Calculated properties

Task: estimate the PET-MAD-S 1.6+D3(BJ) (machine-learned potential) result for TiSnPtS6 in R3, No. 146 (at 2 GPa).
Answer: average volume per atom 19 Å^3/atom

Q: What does BLYP give for GaAlB2N4 in R3m, No. 160?
A: The average volume per atom is 9 Å^3/atom.

Task: estimate the DFT (r2SCAN) result for Mg4ZnS2TeSe2 in Cm, No. 8.
Answer: average volume per atom 25 Å^3/atom

Q: What does rVV10 give for HOF in P2_12_12_1, No. 19 (at 2 GPa)?
A: The average volume per atom is 8 Å^3/atom.

Q: What does hybrid DFT (HSE06) give for Pb2CdSnTe4 in P4mm, No. 99 (-2.4% biaxial strain in the (110) plane)?
A: The average volume per atom is 31 Å^3/atom.

Q: What does DFT (PBEsol) give for InTi2Mo in P4/mmm, No. 123?
A: The average volume per atom is 17 Å^3/atom.

Q: What does HSE12s give for TiTa2Ru in Immm, No. 71?
A: The average volume per atom is 16 Å^3/atom.

Experiment gives unstrained SiC (27-layer polytype, R3m) a volume of 10.34 Å³/atom (diffraction).
Task: estimate the SOGGA result for 27R-SiC in R3m (-3% uniaxial strain along [1-100]).
Answer: average volume per atom 10 Å^3/atom

Q: What does DFT (PBEsol) give for HfPd4Au in F-43m, No. 216?
A: The average volume per atom is 16 Å^3/atom.

Q: What does PET-MAD-S 1.6 (machine-learned potential) give for In4HgSeTe2 in P2/m, No. 10?
A: The average volume per atom is 28 Å^3/atom.

Task: estimate the hybrid DFT (HSE06) result for InGa2B2As5 in R3m, No. 160 (at 1.5 GPa).
Answer: average volume per atom 20 Å^3/atom

Task: estimate the bond-order (force field) result for Cd3ZnTe4 in Amm2, No. 38.
Answer: average volume per atom 32 Å^3/atom

Task: estimate the DFT (r2SCAN) result for In2GaAlP4 in P3m1, No. 156 (at 4 GPa).
Answer: average volume per atom 22 Å^3/atom

Q: What does DFT (r2SCAN) give for SrPtO3 in Cmcm, No. 63?
A: The average volume per atom is 12 Å^3/atom.

Task: estimate the AM05 result for Co2NiGe2 in R3m (at 12 GPa).
Answer: average volume per atom 11 Å^3/atom

Task: estimate the HSE12+SOC result for CdZn3Te4 in P-4m2, No. 115.
Answer: average volume per atom 30 Å^3/atom

Q: What does DFT (r2SCAN) give for Sn5Pb3Si2 in Cm, No. 8?
A: The average volume per atom is 34 Å^3/atom.

Q: What does MACE-MPA-0 (machine-learned potential) give for LaPtSb in Cmcm, No. 63?
A: The average volume per atom is 26 Å^3/atom.

Q: What does r2SCAN+D3(BJ) give for Sr2MgAlIn2 in Cm, No. 8?
A: The average volume per atom is 28 Å^3/atom.

When unstrained TiSi2 (Fddd) is measured, the volume is 14.14 Å³/atom (diffraction).
Task: estimate the AM05 result for C49-TiSi2 (-1% biaxial strain in the (100) plane).
Answer: average volume per atom 14 Å^3/atom

Task: estimate the PET-OMat-S (machine-learned potential) result for Pd5Sn in C2/m, No. 12 (-3% biaxial strain in the (010) plane).
Answer: average volume per atom 16 Å^3/atom

Task: estimate the DFT (PBEsol) result for Na2Li4PSb in Pmm2, No. 25.
Answer: average volume per atom 20 Å^3/atom

Task: estimate the DFT (r2SCAN) result for Pd2AuZn3 in P4/mmm, No. 123 (at 10 GPa).
Answer: average volume per atom 14 Å^3/atom

Task: estimate the ωB97X result for Zn2CdHgS3Se in Amm2, No. 38.
Answer: average volume per atom 23 Å^3/atom

Task: estimate the DFT (r2SCAN) result for Sr2Cu2SSeF2 in P4mm, No. 99.
Answer: average volume per atom 17 Å^3/atom

Task: estimate the DFT (PBEsol) result for Nb2IrPt5 in I4/mmm, No. 139 (-3% uniaxial strain along [100]).
Answer: average volume per atom 15 Å^3/atom

Q: What does DFT (LDA) give for Na2TlInI4 in P2/m, No. 10?
A: The average volume per atom is 35 Å^3/atom.

Q: What does SevenNet-l3i5 (machine-learned potential) give for Lu3AuO6 in P-1?
A: The average volume per atom is 13 Å^3/atom.

Task: estimate the DFT (PBEsol) result for NaTaN2 in R-3m (at 10 GPa).
Answer: average volume per atom 11 Å^3/atom

Task: estimate the MACE-MPA-0 (machine-learned potential) result for K2HOCl in P2_1/m, No. 11.
Answer: average volume per atom 22 Å^3/atom

When RbIO3 (Pm-3m) is measured, the volume is 18.47 Å³/atom (diffraction).
Task: estimate the hybrid DFT (HSE06) result for RbIO3 in R3m, No. 160.
Answer: average volume per atom 19 Å^3/atom

Q: What does r2SCAN+SOC give for Rb2NaLuF6 in I4/m?
A: The average volume per atom is 17 Å^3/atom.